Calculated properties

HfZrO4 (P-4m2), neutral Hf vacancy, 24-atom cell, from the pure elements by r²SCAN+rVV10 (remark: doubtful: it includes the strain energy of another functional's geometry) => defect formation energy 17.36 eV
Ni6Al7In2 (R3) by GGA-PBE => density 5.758 g/cm³, mean distance to the nearest neighbour 2.462 Å, lattice constant a 7.109 Å, lattice constant c 15.23 Å, mean distance from In to its 6 nearest neighbours 2.659 Å, mean distance from Al to its 6 nearest neighbours 2.541 Å
GeSi₁₀Sn (Cm, #8) by PBE0 => theoretical widest gap near the Fermi level 1.915 eV, theoretical gap between filled and empty levels 1.915 eV
strontium tin sulfide (Sr₂SnS₄) (Ama2, #40), gallium dopant on a tin site, 1 out of 4 by GGA-PBEsol => substitution energy 0.71 eV
ordered GaAs₀.₂₅P₀.₂₅Sb₀.₅ (Pm, #6), neutral phosphorus on the gallium site (site 1 of 4), calculated in a cell of 32 atoms by r²SCAN => mean outward shift of the defect site's first shell of neighbours 0.039 Å, largest shift of a host atom 0.189 Å
(112̄0)-oriented BrO₃Rb surface (R3m, #160), slab thickness = 6.1 Å by r²SCAN+D3(BJ)-ATM => theoretical band gap 4.94 eV
C₂SiW (P3m1, #156), -0.5% biaxial strain in the (0001) plane, indexed on the ordered cell by GGA-PBEsol => lattice constant a 3.077 Å, lattice constant c 11.12 Å
(112̄0)-oriented WC-type NNb surface, slab thickness = 8.9 Å by GGA-PBE => surface energy 2.88 J/m2
(110)-oriented diamond cubic Si surface, film thickness: 13.6 Å, termination: H by HSE => theoretical band gap 1.59 eV; vs experimental value: bulk Si (cubic, Fd-3m): band gap = 1.12 eV (298 K)
(111)-oriented Ag surface (Fm3̄m, #225), slab thickness = 21.1 Å by r²SCAN+SOC => surface energy 0.95 J/m2; vs experimental value: Ag (Fm-3m): mean surface energy = 1.14 J/m² (crystal-vapour)
lithium phosphide (LiP₅) (Pna2₁, #33), (100) facet, slab thickness = 10.5 Å by GGA-PBE => electron affinity 3.84 eV
(112̄0)-oriented B₂NP surface (R3m, #160), slab thickness = 8.6 Å by DFT-LDA => ionization energy 4.97 eV
Bi₂P₂S₃ (C2/m, #12) by AM05 (remark: doubtful: the cells may differ in a second way, such as a distortion that only some of them made, so their differences needn't come from the stated change) => density of states within about 0.4 eV of the Fermi level 0.312 states/eV per atom
Cu₂IN₂Sc (P6̄m2, #187), neutral nitrogen-site vacancy, 24-atom cell, chemical potentials of the pure elements by rev-vdW-DF2 => defect formation energy -0.66 eV
tin oxide (SnO) (Pmn2₁, #31), ultrathin sheet, 1-layer by DFT-LDA => theoretical band gap 2.53 eV; vs experimental value: SnO (P4/nmm): optical gap = 4.2 eV (nanostructure, 1 layer, electron energy-loss onset)
zirconium tungsten nitride (ZrWN₂) (P6̄, #174) by MACE-MPA-0 (machine-learned potential) => elastic constant C44 87.61 GPa, Poisson's ratio (Hill average) 0.395, longitudinal speed of sound in a polycrystal 5.467 km/s, transverse speed of sound in a polycrystal 2.275 km/s, elastic Debye temperature 338.5 K
(100)-oriented marcasite-type OsSb₂ surface, slab thickness = 14.9 Å by r²SCAN => work function 4.64 eV
GdC2 (I4/mmm), (110) surface, 13.0 Å film by PET-OMat-S (machine-learned potential) (remark: not the ground state) => surface energy 0.54 J/m2
molybdenum rhenium sulfide (MoReS₄), bismuth dopant on a rhenium site in a sheet, biaxial strain ε_∥ = +1.6%, Bi doping level 16.7% by WC => density of states within about 0.4 eV of the Fermi level 0.274 states/eV per atom
Sn3S3TeSe2, sheet by GGA-PBE (remark: doubtful) => ionization energy 6.09 eV
indium gallium magnesium oxide (InGaMgO₄) (R3m, #160), neutral indium on the gallium site, calculated in a cell of 28 atoms by HSE06@PBE => theoretical widest gap near the Fermi level 3.281 eV, theoretical gap between filled and empty levels 3.281 eV
(010)-oriented ordered Si₀.₅Ge₀.₅ surface (Imm2, #44), film thickness: 5.9 Å, termination: H by GGA-PBEsol => ionization energy 4.65 eV
InTeI (P21/c), sheet, 1 layer by PBE+D3(BJ) => mean electron mass 1.58 m_e
(110)-oriented zinc-blende CSn surface (F4̄3m, #216), film thickness: 8.9 Å, termination: H by GGA-PBE => electron affinity 2.61 eV
β-Ga₂O₃ (C2/m, #12) by PW91 (remark: doubtful: it includes the strain energy of another functional's geometry) => energy of formation -1.82 eV/atom; vs experimental value: formation enthalpy = -261 kcal/mol, or -2.26 eV/atom (298 K)
hafnium tin sulfide (HfSnS₄) (Imma, #74), (110) facet, slab thickness = 5.1 Å by GGA-PBE (remark: doubtful: it includes the strain energy of another functional's geometry) => surface energy 0.34 J/m2
(010)-oriented ordered Sr₀.₅Ca₀.₅H₂ surface (Pmc2₁, #26), slab thickness = 6.9 Å by DFT-LDA => ionization energy 4.17 eV
manganese bismuth telluride (MnBi₂Te₄) (R3̄m, #166), neutral tellurium on the manganese site, calculated in a cell of 28 atoms by PBE+D3(BJ) => mean outward shift of the defect site's first shell of neighbours 0.194 Å, largest shift of a host atom 0.198 Å
FeB-type SiTi (Pnma, #62) by DFT-LDA (remark: doubtful: it includes the strain energy of another functional's geometry) => energy of formation -0.87 eV/atom; vs experimental value: formation enthalpy = -0.853 eV/atom (298 K)
yttrium tantalum oxide (YTaO₄) (P2₁, #4), (100) facet, slab thickness = 15.3 Å by GGA-PBEsol => mean distance to the nearest neighbour 2.012 Å, distance between the film's outermost nuclei 14.68 Å, shortest distance between two atoms 1.845 Å
MnFe2Ni3 (Pmmm), (110) surface, 6.1 Å film by r²SCAN => net moment 1.90 μB/atom
SnGeO4 (P21/c), (001) surface, 9.8 Å film by RPBE (remark: doubtful: it includes the strain energy of another functional's geometry) => surface energy 1.02 J/m2